{"formula": "CaAg₂Ge₂ (calcium silver germanide)", "sg": "#139", "case": "uniaxial strain ε = +1% along [110]", "experimental value": "unstrained CaAg2Ge2 (I4/mmm): a = 4.33, c = 10.93 Å (diffraction)", "xc": "r²SCAN", "unit-cell edge length a [Å]": 4.329, "cell parameter along the c axis [Å]": 10.91, "density [g/cm^3]": 6.518, "average nearest-neighbor distance [Å]": 2.671, "shortest Ge nearest-neighbour distance [Å]": 2.394, "largest Ge–ligand distance in the first coordination shell [Å]": 2.651}